Calculated properties

crystal	space group	system	method	remark	result	measured
Ag$_{2}$HgSiS$_{3}$Te	Cm, monoclinic	-2% biaxial strain in the (010) plane	PET-OMAD-S (machine-learned potential)	-	total energy per atom referenced to zero strain 4.752 meV per atom; direction-averaged in-plane stress σ$_{ip}$ (positive for tension) -1.584 GPa	-
Nd2MnReSn2	P-4m2	at 1.5 GPa	PBEsol+DMFT	-	maximum long-time d-shell magnetic moment in the paramagnetic phase 3.134 Bohr magnetons; maximum instantaneous local moment of a d shell 3.370 Bohr magnetons	-
BaMoSe$_{3}$	P6$_{3}$/mmc, hexagonal	-	PET-OMat-S (machine-learned potential)	-	E$_{form}$ -1.0 eV per atom	-
strontium gallium tantalate (Sr$_{2}$GaTaO$_{6}$)	I4/m, tetragonal	-	DFT-PBEsol	-	total (electronic + ionic) dielectric constant 27	Sr2GaTaO6 (complex perovskite): static permittivity 27 (at microwave frequency)
Ca$_{2}$Co$_{2}$N$_{3}$	C2/m, monoclinic	at 5 GPa	DFT-PBEsol	-	longest Co bond length in the first coordination shell 1.918 angstrom; (V − V$_{0}$)/V$_{0}$ -3.573 %	-
FeNi$_{2}$B	Pnma, orthorhombic	+1% biaxial strain in the (001) plane	TM	-	average DOS within approximately ±0.4 eV of the Fermi level 0.703 states/eV per atom; spin polarization near E$_{F}$ -45.85 %; maximum atom-resolved spin moment 2.449 Bohr magnetons	-
Cs$_{4}$Au$_{2}$PBi	Amm2, orthorhombic	on the lattice of Cs4Ag2PBi	DFT-r2SCAN	-	median photon energy of the optical transitions 3.329 eV	-
wakefieldite (yttrium orthovanadate)	-	-	DFT-r2SCAN	-	reciprocal of the direction-averaged inverse hole effective mass 4.209 m_0	-
tristrontium aluminate (Sr$_{3}$Al$_{2}$O$_{6}$)	I4/mmm, tetragonal	-1.2% biaxial strain in the (100) plane	DFT-r2SCAN	-	electron effective mass 0.63 m_0	-
Sr3Fe2SnO9	P-3m1	-	PBEsol+DMFT	-	maximum long-time d-shell magnetic moment in the paramagnetic phase 3.761 Bohr magnetons; maximum instantaneous local moment of a d shell 3.921 Bohr magnetons	-
RhSbS	Pmn2$_{1}$, orthorhombic	-1.5% uniaxial strain along [100]	MS-PBEl	doubtful: the gap is so narrow that the bands may be crossed or inverted	computed lowest direct band-gap energy E$_{dir}$ 0.982 eV	-
BaAg$_{2}$GeS$_{4}$	I222, orthorhombic	-	DFT (LDA)	-	E$_{form}$ -0.9 eV per atom	-
alpha-TiAu	-	-1% biaxial strain in the (001) plane	BEEF-vdW	-	volume 17 Å³/atom	unstrained TiAu (Pm-3m): volume 17.23 Å³/atom (diffraction)
C22H14N2O2S	C2/c	+1.6% biaxial strain in the (100) plane	HSE06+D3(BJ)	doubtful	electron effective mass 3.91 m_0	-
Sc3B2N5	I-4m2	-	DFT-r2SCAN	-	volume 11 Å³/atom	-
La6IrO12	R-3	+1% biaxial strain in the (0001) plane	DFT-PBEsol	-	computed electronic band gap 0.6 eV	-
YAuOS	Cmme	+2% biaxial strain in the (001) plane, other dimensions held	GW (G₀W₀@r2SCAN)	-	computed electronic band gap 1.1 eV	-
barium pyroarsenate (Ba$_{2}$As$_{2}$O$_{7}$)	C2/m, monoclinic	-	DFT-HSE06	-	E$_{form}$ -2.1 eV per atom	-
Ca$_{2}$Ti$_{2}$SnO$_{8}$	C2/m, monoclinic	-3% uniaxial strain along [001]	DFT-r2SCAN	-	volume 13 Å³/atom	-
ReWMo2Se8	Imm2	-	r2SCAN+D3(BJ)	-	computed electronic band gap 0.0 eV	-
Co$_{2}$Pt$_{3}$	R$\bar{3}$m, rhombohedral	-	PET-OMat-S (machine-learned potential)	-	G$_{Hill}$ 73.23 GPa; VRH-averaged elastic modulus E 197.7 GPa; C$_{11}$ 371.9 GPa; C$_{12}$ 165.2 GPa; C$_{13}$ 148.9 GPa; C$_{33}$ 317.5 GPa	-
gold (Au)	-	-2.4% uniaxial strain along [110]	HSEsol	-	average DOS within approximately ±0.2 eV of the Fermi level 0.231 states/eV per atom; average v$_{F}$ 16.60 10⁵ m/s	-
gallium antimonide (GaSb)	Cmcm, orthorhombic	-	DFT-PBEsol	-	density 6.980 g/cm^3; mean nearest-neighbour distance 2.823 angstrom; unit cell dimension a 5.619 angstrom; cell length b 6.225 angstrom; unit-cell parameter c 5.209 angstrom; minimum Ga–neighbor distance d$_{min}$ 2.823 angstrom	GaSb (F-43m): density 5.61 g/cm³ (300 K)
Mg7Sn	Fm-3m	-	SOGGA11	-	average DOS within approximately ±0.2 eV of the Fermi level 0.413 states/eV per atom	-